r2SCAN meta-GGA predicts that Cd2GeO4 (space group Fd-3m, No. 227) has a volume of 12.5 Å³/atom. As measured, Cd2GeO4 (Pnma) has a volume of 13.54 Å³/atom (diffraction).
r2SCAN meta-GGA gives kesterite-type Cu2ZnSiTe4 a volume of 26.6 Å³/atom.
r2SCAN meta-GGA predicts that InTi4N3 (space group P6_3/mmc, No. 194) has a volume of 11.8 Å³/atom.
r2SCAN+rVV10 predicts that KCrS2 (space group R-3m) has a volume of 20.1 Å³/atom. Measurements on it find a volume of 19.99 Å³/atom (diffraction).